DFT results

| crystal | symmetry | system | functional | result | experiment |
|---|---|---|---|---|---|
| K2CrO2 | Immm | - | r2SCAN | ρ 3.27 g/cm^3; energy of cohesion 3.74 eV/atom | - |
| MnAs8Te | P2_1/m, No. 11 | - | r2SCAN | ρ 5.08 g/cm^3; energy of cohesion 2.94 eV/atom | - |
| rock salt cobalt(II) oxide | - | - | r2SCAN linear response | magnon bandwidth from linear-response theory 107 meV; paramagnetic Curie temperature θp from linear-response theory -150 K | Curie-Weiss temperature = -330 K (MgO type) |
| Li2GeVO5 | P4/nmm | - | r2SCAN+U | calculated energy band gap 2.09 eV | - |
| MgH2 (magnesium hydride) | Pnma, No. 62 | - | r2SCAN | cell volume per atom 8.2 Å3/atom | MgH2 (P42/mnm): volume = 10.27 Å³/atom (diffraction) |
| InP (indium phosphide) | - | - | r2SCAN | magnetization M 0.00 μB per atom | - |
| InZn2Pt | Cmcm, No. 63 | - | r2SCAN | ρ 10.36 g/cm^3; energy relative to competing phases 91 meV/atom; energy of cohesion 3.12 eV/atom; total DOS at the Fermi energy 0.26 per eV per atom | - |
| NbAcBa2O6 | Fm-3m, No. 225 | - | r2SCAN | ρ 6.67 g/cm^3; energy relative to competing phases 62 meV/atom; energy of cohesion 6.29 eV/atom | - |
| CrMnAsO6 | P-42_1m, No. 113 | - | r2SCAN+U | formation energy per atom -1.83 eV/atom | - |
| K3CoF6 | P-1 | - | r2SCAN+U | cell volume per atom 15.9 Å3/atom | - |
| Cu14Ni3Lu2 | R-3m, No. 166 | - | r2SCAN | cell volume per atom 12.9 Å3/atom | - |
| VMoCo2 | Fm-3m | - | r2SCAN | formation energy per atom 0.01 eV/atom | - |
| FeMnO3 | P-1, No. 2 | - | r2SCAN+U+rVV10 | cell volume per atom 10.1 Å3/atom | - |
| Lu2TaO8As | P2/c, No. 13 | - | HSE06 | calculated energy band gap 5.76 eV | - |
| WMn5O12 | Cmmm, No. 65 | - | r2SCAN | cell volume per atom 9.9 Å3/atom | - |
| Be3Cu2S4 | C2, No. 5 | - | r2SCAN | ρ 3.55 g/cm^3; energy of cohesion 4.22 eV/atom | - |
| SnMgK2 | P6_3/mmc, No. 194 | - | PBE | cell volume per atom 37.9 Å3/atom | - |
| TlLuSn2S4 | R3m | no spin | r2SCAN+rVV10 | calculated energy band gap 0.09 eV | - |
| FeTe (iron telluride) | P4_2/mmc, No. 131 | - | r2SCAN | magnetization M 0.00 μB per atom | - |
| HfCs4Se4 | P4_2/nmc, No. 137 | non-spin-polarized | PBE | formation energy per atom -1.33 eV/atom | - |
| RbCsO | F-43m, No. 216 | - | r2SCAN+rVV10 | ρ 4.74 g/cm^3; energy relative to competing phases 37 meV/atom; energy of cohesion 2.61 eV/atom | - |
| HgP2 | P-3m1, No. 164 | - | r2SCAN+D4 | ρ 6.29 g/cm^3; energy relative to competing phases 41 meV/atom | - |
| Mo2CaN2 | R-3m, No. 166 | - | r2SCAN | formation energy per atom -0.68 eV/atom | - |
| LiHS | Pmc21 | - | PBE | cell volume per atom 16.0 Å3/atom | volume = 15.81 Å³/atom (diffraction) |